Sn₂InAgS₆ in C2/m, no. 12
functional: PBEsol
formation energy from the elements: -0.42 eV/atom

VCu₃O₄ in I4̄2m, no. 121
functional: r2SCAN+rVV10
ρ: 5.59 g/cm^3
decomposition energy (negative if stable): 64 meV/atom
cohesive energy: 4.95 eV/atom

TlFe₂As₂ in Cmcm, no. 63
functional: r2SCAN
ρ: 7.23 g/cm^3
decomposition energy (negative if stable): -9 meV/atom
cohesive energy: 3.52 eV/atom

TbNiAl4 in Cmcm
functional: r2SCAN
remark: 4f moments left out
net magnetization: 0.00 Bohr magnetons per atom

Si₄O₇Br₂ in C2, no. 5
functional: r2SCAN
mean atomic volume: 20.6 A^3/atom

ilmenite-type SnTiO₃
functional: r2SCAN+rVV10
formation energy from the elements: -2.60 eV/atom

CuYO₃ in P6₃/mmc, no. 194, neutral V_O defect
functional: r2SCAN
change in total cell magnetization due to one vacancy: 0.00 μ_B

Zn₃Tl₂Te₄ in C222, no. 21
functional: r2SCAN+rVV10
ρ: 6.98 g/cm^3
decomposition energy (negative if stable): 70 meV/atom
cohesive energy: 2.59 eV/atom

LiKSi₂O₅ in P2₁, no. 4
functional: an estimate of Eu²⁺'s light (r2SCAN+U ΔSCF and a learned potential's force constants)
estimated Stokes shift of the Eu²⁺ emission: 0.38 eV
estimated FWHM of the Eu²⁺ emission band at 300 K: 244 meV

UAcO₄ in C2/m, no. 12
functional: r2SCAN
mean atomic volume: 14.8 A^3/atom

PdAc2O4 in I4/mmm
functional: r2SCAN
G: 58 GPa
Young's modulus of elasticity: 151 GPa

CrB-type YSi, (0 1 0) surface plane
functional: r2SCAN
work function φ: 2.32 eV

Ni₂Co₂As₃Te₂ in R3m, no. 160
functional: r2SCAN
ρ: 7.53 g/cm^3
cohesive energy: 3.76 eV/atom
total density of states (TDOS) at EF: 0.58 per eV per atom

Cu₂BaS₂ in C2/m, no. 12
functional: r2SCAN
mean atomic volume: 21.2 A^3/atom
experimental value: Cu2BaS2 (Pnma): volume 19.51 Å³/atom (diffraction)

Be₄P₆N₁₂S in P1, no. 1
functional: HSE06
calculated E_gap: 4.53 eV

NaLiH2 in R-3m
functional: PBE
mean atomic volume: 11.1 A^3/atom